Simulation summary

Formula & Space group & Case & Method & Remark & Result & observed \\
\hline
Ag2CaSnCl6 & R3 & - & MACE-MPA-0 (machine-learned potential) & without LO-TO splitting & highest phonon wavenumber at q = 0 (without LO–TO splitting) 222 cm^-1 & - \\
Li$_{2}$HfN$_{2}$ & P$\bar{3}$m1 & - & r²SCAN0 & - & computed lowest direct band-gap energy E$_{dir}$ 4.922 eV & - \\
Ti$_{2}$GaSb$_{3}$ & P$\bar{4}$m2 & - & PBEsol & - & heat of formation -0.45 eV per atom & - \\
monoclinic CuS$_3$ScSn & P2$_1$/m & on the lattice of YCuSnS3 & HSEsol & - & computed bandgap 1.59 eV & - \\
Mn2N & P63/mmc & at 6 GPa & TM & - & computed bandgap 0.00 eV & - \\
Ba4C3F & Pm-3m & - & HSE06 & - & computed bandgap 0.00 eV & - \\
Pb$_{2}$Zn$_{2}$Se$_{3}$Te & R3m & - & r2SCAN & - & computed lowest direct band-gap energy E$_{dir}$ 1.338 eV & - \\
Fr$_{2}$MnI$_{2}$Cl$_{4}$ & I4/mmm & +0.5% (001) biaxial strain & PBEsol & - & mean atomic volume 32.5 Å^3/atom & - \\
In$_{7}$NAs$_{6}$ & R3 & - & PBEsol & - & mean atomic volume 25.9 Å^3/atom & - \\
SnCdS$_{2}$ & R$\bar{3}$m & - & PBEsol & - & lowest q = 0 optical phonon frequency ν$_{opt}$ (minus sign if imaginary) 69.81 cm^-1 & - \\
ZrCu5P & P4/mmm & - & r2SCAN & - & heat of formation 0.08 eV per atom & - \\
Sc$_{3}$PtGa$_{2}$Al$_{3}$ & P$\bar{6}$2m & - & AM05 & - & electronic density of states near the Fermi level (within about 0.2 eV) 0.267 states/eV per atom & - \\
calcite CaCO3 & R-3c & - & PBEsol & - & average κ$_{L}$ at room temperature 2.932 W/(m·K); basal-plane (⊥ c) lattice thermal conductivity at room temperature 2.936 W/(m·K); lattice thermal conductivity κ$_{L}$ along c at room temperature 2.924 W/(m·K); mean phonon thermal conductivity κ$_{ph}$ at room temperature, excluding phonon-isotope scattering 2.940 W/(m·K) & thermal conductivity 4.5 W/(m K) (calcite, 298 K, orientation average from single-crystal values), thermal conductivity 4.6 W/(m K) (calcite, single crystal, in the basal plane, 273 K), thermal conductivity 5.4 W/(m K) (calcite, single crystal, along c, 273 K) \\
chalcopyrite-type ZnGeP$_{2}$ & - & - & r2SCAN & - & mean atomic volume 19.9 Å^3/atom & volume 20.05 Å³/atom (diffraction) \\
LaYPdZn & Amm2 & - & BEEF-vdW & - & electronic density of states near the Fermi level (within about 0.2 eV) 1.104 states/eV per atom; average v$_{F}$ 2.473 10⁵ m/s & - \\
Cd2SO & Pmc21 & - & PBEsol & - & average κ$_{L}$ at room temperature 5.039 W/(m·K); mean phonon thermal conductivity κ$_{ph}$ at room temperature, excluding phonon-isotope scattering 5.160 W/(m·K) & - \\